Within PBE+U, GdNi₉Pb₂ (P4/mbm) is found to have an average volume per atom of 14 Å³ per atom.
Within LDA, MnFe₂Ni₉ (P4/mmm) is found to have an average volume per atom of 10 Å³ per atom.
TaTi3Si4 (Pmmm) was studied in PBE, where its average volume per atom equals 15 Å³ per atom.
Within CHGNet 0.3.0 (machine-learned potential), CaNi₅ (P6/mmm) is found to have an average volume per atom of 14 Å³ per atom.
Within PET-OMat-S (machine-learned potential), rock salt titanium nitride (Fm3̄m) is found to have an average volume per atom of 10 Å³ per atom. Measurements on it find a volume of 9.51 Å³/atom (diffraction).
Within rVV10, H2CoO2 (C2/m) is found to have an average volume per atom of 8 Å³ per atom.
MgHg₃Zn₂Te₆ (P3m1) was studied in PET-OMat-S (machine-learned potential), where its average volume per atom equals 34 Å³ per atom.
NbTiN₂ (P4/mmm) ((100)-plane biaxial strain: +2%) was studied in MACE-MPA-0 (machine-learned potential), where its average volume per atom equals 10 Å³ per atom.
Within PBE, Sc₅InN₆ (C2/m) ((001)-plane biaxial strain: -0.8%) is found to have an average volume per atom of 12 Å³ per atom.
Within PBE, RuFe2Pd (P4/mmm) (-1.6% biaxial strain in the (001) plane) (remark: doubtful) is found to have an average volume per atom of 14 Å³ per atom.
Fe₃CoNi (R3m) (at a pressure of 1.5 GPa) was studied in MACE-MPA-0 (machine-learned potential), where its average volume per atom equals 12 Å³ per atom.
ordered FeGe₀.₂₅Si₀.₇₅ (R3) was studied in PBEsol, where its average volume per atom equals 11 Å³ per atom.
Within PBEsol, ordered TiTa₀.₅Nb₀.₅W₂ (P2/m) ([100] axis strained uniaxially by +1.5%) is found to have an average volume per atom of 16 Å³ per atom.
Within SevenNet-0 (machine-learned potential), CaSrTi2O6 (P4/mmm) (at 3 GPa) is found to have an average volume per atom of 12 Å³ per atom.
ordered PbZr₀.₅Ti₀.₅O₃ (P4/mmm) was studied in WC, where its average volume per atom equals 13 Å³ per atom.
TiSTe (P6₃mc) was studied in PBE+D3(BJ), where its average volume per atom equals 22 Å³ per atom.
ZrTiTa2Si2 (Amm2) was studied in PET-MAD-S 1.6 (machine-learned potential), where its average volume per atom equals 17 Å³ per atom.
Within PBE, lithium metatitanate (C2/c) ((001)-plane biaxial strain: -0.8%) is found to have an average volume per atom of 9 Å³ per atom.
Within PBEsol, HfZrTiN₃ (Imm2) ([100] axis strained uniaxially by -1.5%) is found to have an average volume per atom of 11 Å³ per atom.
Within PET-OMat-S (machine-learned potential), α-silicon nitride is found to have an average volume per atom of 11 Å³ per atom. In experiments on it, the volume is 10.49 Å³/atom (diffraction).
2H-AlCuO2 (P63/mmc) was studied in rigid-ion Morse (force field), where its average volume per atom equals 10 Å³ per atom. Measurements on AlCuO2 (P63/mmc) find a volume of 9.99 Å³/atom (diffraction).
Ga3AlO6 (Cm) (at 2 GPa) was studied in GFN1-xTB (tight binding), where its average volume per atom equals 11 Å³ per atom.
Within PBEsol, ordered CuGa₀.₅Al₀.₅O₂ (C2/m) is found to have an average volume per atom of 11 Å³ per atom.
Within MACE-MPA-0 (machine-learned potential), MnCoSn₂O₆ (R3) ((0001)-plane biaxial strain: -1.2%) is found to have an average volume per atom of 12 Å³ per atom.